Relaxed structures from a DFT study of Mg on Al's site in LaAlO3 (R-3c)

They can include metastable forms and reference structures, such as a clean host or a free molecule. Learned potentials proposed many of the starting structures, and made any amorphous part.

A periodic cell (Al15La16MgO48, net moment 1 μB), relaxed in HSE06:
80
Lattice="-5.3688 3.0997 8.7405 -5.3688 -3.0997 -8.7405 0 -6.1993 8.7405" pbc="T T T"
La -5.371 -3.107 -5.494
Al -5.368 -6.194 -4.372
O -5.191 -4.633 -3.285
O -6.804 -2.475 -3.281
O -4.111 -2.162 -3.267
Al -5.369 -3.093 -2.189
La -5.401 -6.18 -1.092
O -6.634 -4.022 -1.098
O -3.95 -3.719 -1.087
La -2.666 -1.554 -1.075
O -5.562 -1.542 -1.097
La -8.038 -1.618 -1.043
Al -2.687 -4.652 0.001
Mg -0.015 -0.024 -0.004
O -5.126 -7.684 1.136
O -6.791 -5.598 1.08
O -4.099 -5.215 1.132
O -7.824 -3.126 1.117
La -5.348 -3.091 1.099
O -2.481 -3.09 1.072
O -9.413 -0.995 1.094
O -4.141 -0.943 1.102
O -6.79 -0.599 1.097
O -1.508 -0.601 1.158
Al -5.352 -6.161 2.199
Al -8.041 -1.552 2.192
Al -2.696 -1.549 2.193
O -6.643 -7.086 3.336
O -3.943 -6.781 3.317
La -8.071 -4.634 3.251
O -5.581 -4.629 3.278
La -2.666 -4.637 3.275
O -9.302 -2.485 3.28
O -3.932 -2.502 3.27
O -1.247 -2.165 3.275
O -6.618 -2.138 3.292
O -8.265 0.015 3.267
La -5.376 0.007 3.276
O -2.897 -0.008 3.307
Al -2.688 -7.746 4.37
Al -5.368 -3.094 4.371
Al -2.712 1.509 4.373
O -1.451 -3.689 5.435
O -6.8 0.593 5.412
O -7.901 -6.194 5.514
La -5.321 -6.208 5.486
O -2.501 -6.202 5.462
O -9.483 -4.013 5.458
O -4.125 -4.046 5.461
O -6.806 -3.687 5.463
O -5.151 -1.551 5.457
La -8.072 -1.528 5.454
La -2.678 -1.548 5.459
O -4.111 0.943 5.487
Al -2.682 -4.636 6.546
Al -5.381 -0.019 6.543
Al -8.008 -4.566 6.552
O -9.192 -5.655 7.477
O -6.578 -5.225 7.641
O -1.261 -5.187 7.586
O -2.882 -3.082 7.641
O -6.651 -0.994 7.601
O -5.621 1.454 7.611
O -3.915 -5.593 7.658
O -8.288 -3.127 7.691
La -5.346 -3.083 7.662
O -3.947 -0.628 7.677
Al -5.362 -6.19 8.743
Al -2.682 -1.559 8.751
La -2.672 -4.666 9.812
O -5.16 -4.643 9.844
O -6.789 -2.481 9.826
La -5.37 0.024 9.819
La -8.032 -4.644 9.862
O -4.103 -2.156 9.858
Al -5.36 -3.095 10.931
O -6.638 -4.032 11.995
O -3.941 -3.713 12.048
O -5.554 -1.555 12.026
La -5.395 -3.101 14.212

A periodic cell (Al15La16MgO48, net moment 1 μB), relaxed in DD-RSH-CAM:
80
Lattice="-5.3688 3.0997 8.7405 -5.3688 -3.0997 -8.7405 0 -6.1993 8.7405" pbc="T T T"
La -5.334 -3.089 -5.46
O -5.191 -4.641 -3.28
O -6.791 -2.48 -3.308
O -4.093 -2.17 -3.254
Al -5.377 -3.099 -2.188
La -5.359 -6.215 -1.077
O -6.632 -4.031 -1.113
O -3.946 -3.714 -1.085
O -5.57 -1.551 -1.104
La -2.704 -1.55 -1.129
La -8.064 -1.525 -1.071
Mg -5.351 -9.266 0.006
Al -8.052 -4.631 -0.009
Al -5.372 -0.006 0.001
O -5.126 -7.648 1.141
O -6.789 -5.559 1.067
O -4.081 -5.208 1.135
O -7.861 -3.113 1.103
La -5.392 -3.114 1.079
O -2.454 -3.069 1.055
O -4.161 -0.977 1.103
O -6.818 -0.607 1.081
O -9.472 -1.003 1.159
O -1.56 -0.521 1.312
Al -5.353 -6.175 2.199
Al -8.057 -1.558 2.194
Al -2.734 -1.644 2.191
O -2.805 0 3.202
O -6.625 -7.12 3.268
O -3.933 -6.791 3.33
La -2.659 -4.666 3.292
La -8.053 -4.642 3.286
O -5.57 -4.641 3.283
O -9.288 -2.497 3.31
O -3.932 -2.494 3.289
O -6.615 -2.152 3.281
O -1.256 -2.191 3.286
O -8.221 0.01 3.28
La -5.424 0.016 3.256
Al -8.02 -7.691 4.374
Al -5.367 -3.1 4.373
Al 0 -3.101 4.375
O -7.848 -6.185 5.443
O -6.792 0.591 5.425
O -4.082 0.881 5.388
La -5.361 -6.201 5.467
O -2.48 -6.21 5.475
O -4.114 -4.052 5.454
O -9.487 -4.027 5.466
O -6.801 -3.705 5.469
O -1.431 -3.716 5.46
La -8.069 -1.561 5.471
O -5.167 -1.569 5.47
La -2.668 -1.565 5.501
Al -5.381 -0.026 6.543
Al -8.04 -4.644 6.552
Al -2.691 -4.645 6.553
O -9.226 -5.576 7.59
O -3.949 -5.59 7.65
O -6.594 -5.255 7.64
O -1.325 -5.199 7.647
La -5.392 -3.098 7.641
O -2.904 -3.064 7.624
O -6.636 -0.969 7.616
O -5.607 1.488 7.607
O -8.241 -3.098 7.666
O -3.941 -0.598 7.66
Al -8.045 -1.54 8.741
O -5.183 -4.653 9.843
La -8.072 -4.64 9.816
La -2.706 -4.562 9.778
O -6.784 -2.473 9.831
O -4.101 -2.177 9.836
La -5.332 -0.021 9.833
Al -5.366 -3.101 10.934
O -6.626 -4.022 12.012
O -3.928 -3.721 12.018
O -5.536 -1.559 12.023
Al -8.044 -4.646 13.113
La -5.362 -3.098 14.239
